Computed values

## W<sub>3</sub>VS<sub>5</sub>Se<sub>3</sub> (Pm, #6), neutral Va<sub>Se</sub> defect (site 1 of 3), 24-atom cell
optPBE-vdW results
electronic DOS in a window of about ±0.4 eV centered on the Fermi energy: 0.348 states/eV per atom

## CaAg<sub>4</sub>P<sub>2</sub> (P4<sub>2</sub>/mnm, #136), (001) facet, 4.1 Å film
HSE06 hybrid DFT results
remark: doubtful: it includes the strain energy of another functional's geometry
specific surface energy: 0.7 J m⁻²

## Hf<sub>2</sub>Zr<sub>2</sub>C<sub>3</sub>O (R-3m, #166), S<sub>O</sub> defect, 1 in 4
GGA-PBEsol results
electronic DOS in a window of about ±0.4 eV centered on the Fermi energy: 0.296 states/eV per atom

## Fe2Si (P-62m), (10-10) surface, 11.1 Å film
HSE06 hybrid DFT results
computed band gap: 0.0 eV

## Nb3Te4 (P63/m), Na substituting for Nb, 1 in 18
r2SCAN meta-GGA results
a: 10.86 angstrom
unit-cell parameter c: 3.707 angstrom
⟨d⟩ from the doped site to its 8 NNs: 3.072 angstrom
relative change in volume per atom: 1.959 %

## AgAl<sub>6</sub> (R-3m, #166), (11-20) facet, 5.7 Å film
HSE06 hybrid DFT results
computed band gap: 0.0 eV

## Cd<sub>6</sub>S<sub>2</sub>SeTe<sub>3</sub> (Cm, #8)
HSE06 hybrid DFT results
volume per atom: 31 Å³ per atom

## wurtzite-derived MgGeN<sub>2</sub>, vanadium on the germanium site, 1 in 8
DFT-LDA results
remark: doubtful: it includes the strain energy of another functional's geometry
ΔE<sub>sub</sub>: -0.4 eV

## Sr3P2 (P-3m1), (10-10) surface, 4.4 Å film
HSE06 hybrid DFT results
computed band gap: 0.0 eV

## Pd<sub>2</sub>Sn (P-62m, #189), (10-10) facet, 12.8 Å film
HSE06 hybrid DFT results
electronic DOS in a window of about ±0.2 eV centered on the Fermi energy: 0.235 states/eV per atom

## Gd2S3-type Sc<sub>2</sub>O<sub>3</sub>
MACE-MPA-0 (machine-learned potential) results
formation energy from the elements: -3.5 eV atom⁻¹
observed: Sc2O3 (Ia-3): formation enthalpy -1908 kJ/mol (298 K, Kubaschewski thermochemical tables)

## yuanjiangite (AuSn), Si<sub>Sn</sub> defect, 12.5% Si
GGA-PBEsol results
electronic DOS in a window of about ±0.4 eV centered on the Fermi energy: 0.360 states/eV per atom

## ordered AlAs<sub>0.5</sub>Sb<sub>0.5</sub> (R-3m, #166), Te<sub>Sb</sub> defect, 1 in 13
GGA-PBEsol results
remark: doubtful
ΔE<sub>sub</sub>: -0.5 eV

## Sc<sub>3</sub>AsTe<sub>2</sub> (C2/c, #15), (010) facet, 18.0 Å film
GGA-PBEsol results
work function φ: 3.5 eV

## MgRuCoGe (F-43m), (110) surface, 18.8 Å film
SevenNet-l3i5 (machine-learned potential) results
specific surface energy: 1.4 J m⁻²

## Li<sub>4</sub>IrO<sub>4</sub> (I4/m, #87), (101) facet, 9.8 Å film
GGA-PBEsol results
remark: not the ground state; doubtful: two programs disagree under PBEsol
maximum local spin moment: 1.377 μ_B